Computed values

According to r2SCAN meta-GGA, LuOF [Fddd] has an atomic volume of 12.5 Å^3/atom. According to DFT (PBE), a (100) slab of Li₂MgPt [#225] has an E_vac − EF of 2.82 eV. At the DFT (PBE) level, a (10-11) slab of SrBeSi [#194] shows a surface energy per unit area of 1.00 J m⁻². At the DFT (PBE) level, ThMn₂Si₂ [#139] shows a formation energy of -0.61 eV atom⁻¹. According to r2SCAN meta-GGA, KAuH2 [P4/mmm] has a crystal density of 5.65 g/cm³, a decomposition energy (negative if stable) of 8 meV/atom and an E_coh of 2.52 eV atom⁻¹. At the HSE06 hybrid DFT level, TlScS2 [P63/mmc] shows a calculated electronic band gap of 1.44 eV. When it is measured, the band gap is 1.51 eV (optical). According to HSE06 hybrid DFT, TlScO₂ [#166] has a calculated electronic band gap of 1.46 eV. At the r2SCAN meta-GGA level, full-Heusler Co₂HfGa shows an atomic volume of 13.6 Å^3/atom. According to TASK, Cs₂ZnCl₄ [#11] has a calculated smallest vertical gap minus fundamental gap at the TASK level of 0.00 eV. At the r2SCAN meta-GGA level, HeTi₄Al₄ [#139] shows an atomic volume of 15.1 Å^3/atom. According to r²SCAN+rVV10, Zr₂CdC [#194] has a calculated electronic band gap of 0.00 eV. According to HSE06 hybrid DFT, ⅔ H + ⅓ I on Si(111) at −2% strain has a surface ionization potential of 5.20 eV and an electron affinity of 4.29 eV.